Simulation summary

crystal  space group  case  method  remark  result  experiment
Ba3Ca5Cd2  P1  -  DFT-PBEsol  -  bulk modulus 16 GPa  -
LuY4  I4/m  at the lattice parameters of LaY4  DFT-r2SCAN  -  out-of-plane (c-axis) ρλ product 10.96 10⁻¹⁶ Ω m²  -
MoCd4  Im-3m  -  MACE-MPA-0 (machine-learned potential)  without LO-TO splitting  highest-frequency Γ mode without LO–TO splitting 223 cm-1  -
CsCl-type iron monosilicide  -  P = 3 GPa  PET-OMAD-S (machine-learned potential)  -  Hill shear modulus 131.9 GPa; Young's modulus E in the Hill approximation 337.3 GPa; second-order elastic constant C11 403.7 GPa; second-order elastic constant C12 180.0 GPa; second-order elastic constant C44 147.2 GPa; ν (Hill average) 0.279  FeSi (P213) at ambient pressure: shear modulus 116.5 GPa (ultrasonic interferometry with synchrotron X-rays), Young's modulus 310 GPa